Calculated properties

Calculations on MnCu4Sn [F-43m] with DFT-r2SCAN yield a V/N of 13.8 A^3/atom.

With DFT-PBEsol, we obtain for Mn₃Ti₈N₁₂ [C2/m, No. 12] a V/N of 9.4 A^3/atom.

Calculations on MnCrSiO₄ [P2₁/c, No. 14] with r2SCAN+U yield a V/N of 11.6 A^3/atom.

With DFT-HSE06, we obtain for Ag₂₆W₇O₃₄ [P2, No. 3] a V/N of 15.7 A^3/atom.

Calculations on Mn₂VO₆ [P2₁/c, No. 14] with r2SCAN+U yield a V/N of 9.5 A^3/atom.

With r2SCAN+rVV10, we obtain for Al₂Sn₂O₅ [P2₁, No. 4] a V/N of 12.8 A^3/atom.

With DFT-r2SCAN, we obtain for BaSrIn₂Se₅ [Pna2₁, No. 33] a V/N of 32.5 A^3/atom.

With DFT-r2SCAN, we obtain for CaMn2Ge2H [P4/mmm] a V/N of 15.7 A^3/atom.

With DFT-r2SCAN, we obtain for K₂BaBi₃MnFe₅O₁₅ [Pmmn, No. 59] a V/N of 13.1 A^3/atom.

With r2SCAN+U, we obtain for Fe₈Ti₃O₁₆ [Cc, No. 9] a V/N of 11.1 A^3/atom.

Calculations on Ca₃NbO₅ [P2₁/c, No. 14] with DFT-r2SCAN yield a V/N of 13.2 A^3/atom.

With r2SCAN+rVV10, we obtain for RhVS₄ [Ima2, No. 46] a V/N of 17.6 A^3/atom.

With DFT-r2SCAN, we obtain for La₂Si₂Sb [R3̄m, No. 166] a V/N of 26.8 A^3/atom.

With DFT-r2SCAN, we obtain for InMoN₂ [P3̄m1, No. 164] a V/N of 13.1 A^3/atom.

Calculations on Y₂Cr₂S₅ [P2₁, No. 4] with r2SCAN+rVV10 yield a V/N of 19.7 A^3/atom.

With DFT-r2SCAN, we obtain for NaRh2NbO6 [P1] a V/N of 11.2 A^3/atom.

Calculations on NiCoTe₃ [C2/m, No. 12] with r2SCAN+rVV10 yield a V/N of 20.8 A^3/atom.

With DFT-r2SCAN, we obtain for Mn3MoO6 [R-3] a V/N of 11.4 A^3/atom.

With r2SCANh, we obtain for cubic perovskite sodium antimonate a V/N of 11.7 A^3/atom. Measurements on NaSbO3 (R-3) find a volume of 12.92 Å³/atom (diffraction).

Calculations on Sc₃MoN₅ [P1, No. 1] with DFT-r2SCAN yield a V/N of 12.3 A^3/atom.

With DFT-r2SCAN, we obtain for BaNi₂Fe₂N₄ [Cmmm, No. 65] a V/N of 15.9 A^3/atom.

With r2SCAN+rVV10, we obtain for Fe2AlSb [P3m1] a V/N of 17.4 A^3/atom.

With r2SCAN+U, we obtain for Ni2TiSiO6 [C2/c] a V/N of 10.0 A^3/atom.

With r2SCAN+rVV10, we obtain for TbTm₄OsTe₄ [C2/m, No. 12] a V/N of 27.8 A^3/atom.

With DFT-r2SCAN, we obtain for Cu₂NbO₃ [C2/m, No. 12] a V/N of 12.2 A^3/atom.

Calculations on Zn₃WO₆ [Pna2₁, No. 33] with DFT-r2SCAN yield a V/N of 11.0 A^3/atom.

Calculations on MgCdZnO₃ [P3m1, No. 156] with DFT-r2SCAN yield a V/N of 12.3 A^3/atom.

Calculations on NiBBi [P1̄, No. 2] with r2SCAN+rVV10 yield a V/N of 17.6 A^3/atom.

With DFT-r2SCAN, we obtain for BeH(BH₄) [I2₁2₁2₁, No. 24] a V/N of 8.7 A^3/atom.

With DFT-r2SCAN, we obtain for MoFe3Al6Si2 [P4/mmm] (no spin) a V/N of 12.8 A^3/atom.

With DFT-r2SCAN, we obtain for Zn₄MoN₄ [P2₁, No. 4] a V/N of 12.7 A^3/atom.

With r2SCAN+rVV10, we obtain for Na₄LiV₂MnH₁₂ [P4/mmm, No. 123] a V/N of 10.2 A^3/atom.